Simulation summary

Within GGA-PBEsol, ordered Cd0.75Hg0.25Te in Cm, No. 8 (-1.5% biaxial strain in the (010) plane, other dimensions held) is found to have a calculated band gap of 0.29 eV. In the lab, Cd0.75Hg0.25Te (alloy, F-43m) shows an optical gap of 1.03 eV (film, electrodeposited, annealed at 300 C, optical absorption). Within HSE06@PBE, WMoS3Se in P3m1 (+2% biaxial strain in the (0001) plane, other dimensions held) is found to have a calculated band gap of 1.01 eV. ordered Mg0.25Zn0.75S in P3m1, No. 156 (-1.2% uniaxial strain along [0001]) was studied in HSE06@PBE, where its calculated band gap equals 3.61 eV. As measured, Mg0.25Zn0.75S (alloy, P63mc) has a band gap of 3.95 eV (film, 300 K, optical transmission). Au2P3 in C2/m, No. 12 (+4.5% uniaxial strain along [001], other dimensions held) was studied in HSE, where its calculated band gap equals 0.26 eV. Within PW91, BaMoS3 in P63/mmc, No. 194 (+1.6% biaxial strain in the (11-20) plane) is found to have a calculated band gap of 0.00 eV. Within LDA, Ca3Cu2O4Cl2 in I4/mmm, No. 139 (-1.2% uniaxial strain along [001]) is found to have a calculated band gap of 0.00 eV. In experiments on unstrained Ca3Cu2O4Cl2 (I4/mmm), the band gap is 1.4 eV (single crystal, 77 K, scanning tunnelling spectroscopy). Within HSE, GeSi2 in P-3m1 is found to have a calculated band gap of 1.16 eV. Within r²SCAN, Al5PAs2Sb2 in Cm (+2.4% uniaxial strain along [001]) is found to have a calculated band gap of 1.21 eV.